{"formula": "orthorhombic Au1 La2 Li1 O2 S1 Te1", "sg": "Pmm2, no. 25", "case": "SL with (m, n) = (1, 1)", "xc": "r²SCAN", "hole effective mass (harmonic mean over directions) [m0]": 0.472}
{"formula": "rhombohedral Co2 Os3 Ru3 Sc4", "sg": "R-3m, no. 166", "case": "SL with (m, n) = (1, 1)", "xc": "GGA-PBEsol", "D(E) averaged from about 0.4 eV below to about 0.4 eV above E_F [states/eV per atom]": 0.981, "spin polarization P close to the Fermi level [%]": -14.80, "highest spin magnetic moment among all atomic sites [Bohr magnetons]": 0.535}
{"formula": "tetragonal Pd1 Ta2", "sg": "I4/mcm, no. 140", "xc": "WC", "D(E) averaged from about 0.4 eV below to about 0.4 eV above E_F [states/eV per atom]": 0.883}
{"formula": "Cr6SnGe", "sg": "P-6m2", "case": "1 + 1 superlattice", "xc": "SCAN", "D(E) averaged from about 0.4 eV below to about 0.4 eV above E_F [states/eV per atom]": 0.994}
{"formula": "trigonal Al2 Nb1 Pd4 Ti1", "sg": "P-3m1, no. 164", "case": "SL with (m, n) = (2, 2)", "xc": "MS-PBEl", "remark": "doubtful: it includes the strain energy of another functional's geometry", "heat of formation [eV/atom]": -0.7}
{"formula": "monoclinic ordered Hf0.5Ti0.5CoB3", "sg": "C2/m, no. 12", "case": "SL with (m, n) = (2, 2)", "xc": "GGA-PBEsol", "heat of formation [eV/atom]": -0.8}
{"formula": "cubic ordered Nb3Te0.5S0.5", "sg": "F4132, no. 210", "case": "SL with (m, n) = (2, 2)", "xc": "r²SCAN", "ρ_calc [g cm⁻³]": 8.642, "mean distance to the closest neighbouring atom [Å]": 2.660, "a-axis lattice constant [Å]": 10.33, "avg. distance from Te to its 12 NNs [Å]": 2.927, "avg. distance from S to its 12 NNs [Å]": 2.849}
{"formula": "orthorhombic B1 C1 Sc4", "sg": "Imma, no. 74", "case": "SL with (m, n) = (1, 1)", "xc": "AM05", "D(E) averaged from about 0.4 eV below to about 0.4 eV above E_F [states/eV per atom]": 0.998}
{"formula": "tetragonal ordered TiFeNiGa0.5Al0.5", "sg": "P-4m2, no. 115", "xc": "MS0", "theoretical bandgap [eV]": 0.0}
{"formula": "Pd2AlCu", "sg": "Pmma", "case": "4 + 4 superlattice", "xc": "HSE", "V/N [A^3/atom]": 14}
{"formula": "tetragonal ordered CeSeBr0.5Cl0.5", "sg": "P-4m2, no. 115", "case": "SL with (m, n) = (1, 1)", "xc": "r²SCAN", "V/N [A^3/atom]": 26}
{"formula": "TaCoNiAl", "sg": "R-3m", "case": "2 + 2 superlattice", "xc": "PET-OMat-S (machine-learned potential)", "shear modulus (VRH average) [GPa]": 53.98, "Young's modulus E in the Hill approximation [GPa]": 148.2, "polycrystalline Poisson's ratio ν (Hill average)": 0.373, "longitudinal sound speed in the polycrystalline material [km s⁻¹]": 5.114, "S-wave velocity of the polycrystalline material [km s⁻¹]": 2.300, "θ_D from the mean sound velocity [K]": 326.4}
{"formula": "tetragonal Ge1 Ni2 Si1 Zr1", "sg": "I4mm, no. 107", "case": "SL with (m, n) = (3, 3)", "xc": "GGA-PBEsol", "V/N [A^3/atom]": 14}
{"formula": "orthorhombic Cu2 Ni2 Rh1 Ti1", "sg": "Imm2, no. 44", "case": "SL with (m, n) = (1, 1)", "xc": "r²SCAN", "K_0 [GPa]": 205}
{"formula": "trigonal Al2 Mg4 Ni1 Pd1", "sg": "P-3m1, no. 164", "case": "SL with (m, n) = (2, 2)", "xc": "r²SCAN", "ρ_calc [g cm⁻³]": 3.786, "mean distance to the closest neighbouring atom [Å]": 2.660, "a-axis lattice constant [Å]": 4.328, "c-axis length [Å]": 17.10, "avg. distance from Pd to its 11 NNs [Å]": 2.786, "avg. distance from Ni to its 11 NNs [Å]": 2.754}
{"formula": "Be4CoAl", "sg": "F-43m", "xc": "LDA", "optical transition energy (median) [eV]": 2.313}
{"formula": "SrLiIn2Sn", "sg": "I4mm", "xc": "GGA-PBEsol", "D(E) averaged from about 0.4 eV below to about 0.4 eV above E_F [states/eV per atom]": 0.221}
{"formula": "orthorhombic ordered SrYCuSe0.5S0.5Te2", "sg": "Amm2, no. 38", "xc": "GGA-PBEsol", "V/N [A^3/atom]": 26}
{"formula": "cubic Ag1 Au1 Ti6", "sg": "F4132, no. 210", "case": "SL with (m, n) = (2, 2)", "xc": "r²SCAN", "heat of formation [eV/atom]": -0.2}
{"formula": "orthorhombic Ga1 La3 Mg2", "sg": "Cmmm, no. 65", "xc": "SevenNet-l3i5 (machine-learned potential)", "heat of formation [eV/atom]": -0.3}
{"formula": "UAsS", "sg": "P4/nmm", "xc": "HSE", "magnetic moment per atom [μB/atom]": 0.9, "observed": "saturation moment per atom = 0.39 μB (4.2 K, spontaneous moment from easy-axis magnetisation)"}
{"formula": "tetragonal Al4 Co1 Fe1", "sg": "P4/mmm, no. 123", "xc": "PET-OMat-S (machine-learned potential)", "shear modulus (VRH average) [GPa]": 67.67, "Young's modulus E in the Hill approximation [GPa]": 173.7, "C11 [GPa]": 167.5, "C12 [GPa]": 128.9, "C13 [GPa]": 107.7, "C33 [GPa]": 177.9}
{"formula": "monoclinic Ge4 N4 O1 S1", "sg": "Cm, no. 8", "xc": "HSE", "remark": "doubtful: two programs disagree under PBEsol", "heat of formation [eV/atom]": -0.4}
{"formula": "rhombohedral As1 Cu1 Si1 Te1", "sg": "R3m, no. 160", "xc": "PET-OMat-S (machine-learned potential)", "heat of formation [eV/atom]": 0.0}